Within PBEsol, orthorhombic PbSnTe2 [Pmma, No. 51] ((001) in-plane biaxial strain of +1%) is found to have a mean atomic volume of 32.8 Å³ per atom.
As measured, MgCO3 (R-3c) has a volume of 9.31 Å³/atom (297 K, diffraction). magnesite (MgCO3) [R-3c] was studied in PBE, where its mean atomic volume equals 9.6 Å³ per atom.
Within PBEsol, rhombohedral InGaAl2O6 [R3, No. 146] is found to have a mean atomic volume of 9.8 Å³ per atom.
monoclinic Ga3PAsSb [Cm, No. 8] was studied in PBE+D4, where its mean atomic volume equals 23.7 Å³ per atom.
Measurements on SrZrO3 (Pnma) find a volume of 13.79 Å³/atom (diffraction). cubic SrZrO3 [Pm-3m] was studied in PBE, where its mean atomic volume equals 14.5 Å³ per atom.
Within SevenNet-l3i5 (machine-learned potential), cubic Ti3CrN4 [Pm-3m, No. 221] is found to have a mean atomic volume of 9.5 Å³ per atom.
orthorhombic TiNiSi4 [Amm2, No. 38] was studied in r2SCAN, where its mean atomic volume equals 13.2 Å³ per atom.
trigonal AlInP2 [P3m1, No. 156] was studied in PET-OMAD-S (machine-learned potential), where its mean atomic volume equals 21.2 Å³ per atom.
Within SevenNet-0 (machine-learned potential), Ag2SeBr6 [Fm-3m] is found to have a mean atomic volume of 29.2 Å³ per atom.
Within PET-MAD-S 1.6 (machine-learned potential), Sn3S2Se [P-3m1] (+0.5% uniaxial strain along [11-20]) is found to have a mean atomic volume of 25.6 Å³ per atom.
tetragonal CuZn2ScSe4 [I-42m, No. 121] was studied in PET-OMAD-S (machine-learned potential), where its mean atomic volume equals 23.0 Å³ per atom.
orthorhombic Mg5ZnO6 [Cmmm, No. 65] was studied in rigid-ion Morse (force field), where its mean atomic volume equals 9.4 Å³ per atom.